[HSEsol] 1T-CrTe2 in P-3m1: formation energy = -0.4 eV per atom
[OFR2] rock-salt SrS in Fm-3m: formation energy = -2.3 eV per atom; vs measured: formation enthalpy = -108.1 kcal/mol (NaCl type)
[HSE06] hexagonal PbPt in P63/mmc: formation energy = -0.4 eV per atom; vs measured: formation enthalpy = -69 kJ/mol, or -0.36 eV per atom (give or take 0.034, by direct synthesis calorimetry)
[optB86b-vdW] orthorhombic CdCeCsSe3 in Cmcm: formation energy = -1.4 eV per atom
[HSE06] L12 LuPt3 in Pm-3m: formation energy = -1.1 eV per atom
[HSE06] KClO4 in Pnma: formation energy = -0.6 eV per atom; vs measured: formation enthalpy = -432.75 kJ/mol (298 K)
[SCAN] KBaB5O9 in P21/c: formation energy = -2.8 eV per atom
[BLYP] cubic Y2O3: formation energy = -3.8 eV per atom; vs measured: formation enthalpy = -1905.3 kJ/mol (298 K)
[PBE+D3] potassium red bronze (Mo3KO9): formation energy = -2.0 eV per atom
[optB86b-vdW] tetragonal ThOTe in P4/nmm: formation energy = -2.8 eV per atom
[PBE] Ce15B8N25 in R-3c: formation energy = -1.4 eV per atom
[RPBE] CeSi in Pnma: formation energy = -0.7 eV per atom
[revPBE] SiB6 in Pm-3m: formation energy = 0.5 eV per atom; vs measured: SiB6 (phase not stated): formation enthalpy = -122 kJ/mol
[SCAN] CsTbCdSe3 in Cmcm: formation energy = -1.6 eV per atom
[r2SCAN+rVV10, corrected for spin-orbit coupling] CaI2 in P-3m1: formation energy = -1.8 eV per atom; vs measured: formation enthalpy = -127.8 kcal/mol
[BLYP] Li2In2SiS6 in Cc: formation energy = -0.9 eV per atom
[revPBE] half-Heusler CoTiSb: formation energy = -0.6 eV per atom
[PBE0] RbCuZrSe3 in Cmcm: formation energy = -1.3 eV per atom
[r2SCAN+D3] SnCdP2 chalcopyrite: formation energy = -0.2 eV per atom; vs measured: formation enthalpy = -89.8 kJ/mol
[PBE] tetragonal U3Si in I4/mcm: formation energy = -0.2 eV per atom; vs measured: formation enthalpy = -22 kcal/mol (298 K)
[revPBE+D3] shandite Sn2Co3S2: formation energy = -0.5 eV per atom
[MACE-MPA-0 (a learned potential that was trained on PBE), at its own relaxed structure and not DFT's] rock-salt PbS: formation energy = -0.5 eV per atom; vs measured: formation enthalpy = -100.4 kJ/mol (298 K)
[OFR2] CrB-type NiPr: formation energy = -0.3 eV per atom; vs measured: formation enthalpy = -56.2 kJ/mol (298 K, high temperature calorimetry)
[MS2] hexagonal Mg2Ca in P63/mmc: formation energy = -0.1 eV per atom; vs measured: formation enthalpy = -40.2 kJ/mol (Laves phase, 298 K, Sn solution calorimetry)